Simulation summary

With r²SCAN, we obtain for Gd4TiO4Se4 (C2/m) a volume per atom of 19.7 Å^3/atom. Experimentally, it has a volume of 19.56 Å³/atom (diffraction).
With HSE06, we obtain for the Al 2p3/2 core level of GaAl3Sb4 (P-43m) a binding energy with respect to the top of the valence band of 72.95 eV.
With HSE06, we obtain for BiCoIrO6 (P42nm) a clamped-ion dielectric permittivity ε(∞) of 10.1, a refr. index of 3.18, a double refraction of 0.571, an electronic zero-frequency reflectivity R(0) of 0.271 and an optical polarizability of 19.0 Å³ per formula unit.
Calculations on delafossite CuTaN2 with r²SCAN with spin–orbit coupling (remark: The undoped crystal's own electrons and holes change the coefficient by 10 μV/K or more up to 10¹⁸ per cm³ at 600 K and up to 10¹⁹ at 900 K, and the second set's often at heavier doping and lower temperature too. Those values hang on the gap, and on giving electrons and holes the same relaxation time. r2SCAN usually makes a gap too narrow. HSE06 gives these bands a gap of 1.45 eV) yield an intrinsic electrical conductivity divided by the relaxation time at 600 K of 0.010 ×10¹⁸ per Ω m s and an intrinsic electrical conductivity divided by the relaxation time at 900 K of 0.20 ×10¹⁸ per Ω m s.
With r²SCAN, we obtain for CaTa2O6 (Pm-3) a NN Ta–O separation of 1.97 Å and a NN Ca–O separation of 2.35 Å.
Calculations on Mg2PtSi (P63/mmc) with r²SCAN yield a dν/dP of the highest-wavenumber mode of 4.9 cm-1/GPa, a Grüneisen parameter γ_i of the highest-wavenumber mode of 1.51, a lowest mode gamma of vibrations at 50 cm-1 or higher of -0.1 and a B of 104 GPa.
With r²SCAN with spin–orbit coupling, we obtain for electrons in rock-salt ScP (Fm-3m) (remark: The undoped crystal's own electrons and holes change the coefficient by 10 μV/K or more up to 10²¹ per cm³ at 300 K, up to 10²¹ at 600 K and up to 10²¹ at 900 K, and the second set's often at heavier doping and lower temperature too. Those values hang on the overlap, and on giving electrons and holes the same relaxation time. r2SCAN can close a real gap. HSE06 gives these bands no gap) a maximum power factor divided by relaxation time at 300 K of 0.73 ×10¹⁰ W/(m K² s), a maximum power factor divided by relaxation time at 600 K of 2.9 ×10¹⁰ W/(m K² s) and a maximum power factor divided by relaxation time at 900 K of 6.2 ×10¹⁰ W/(m K² s).
Calculations on BiNb3(PO4)6 (R3) with r²SCAN yield a powder d_eff of 1.58 pm/V, a maximum second-order NLO coefficient d for co-polarized fundamental and SH waves of 2.17 pm/V and a Miller's rule coefficient Δ of 0.113 pm/V.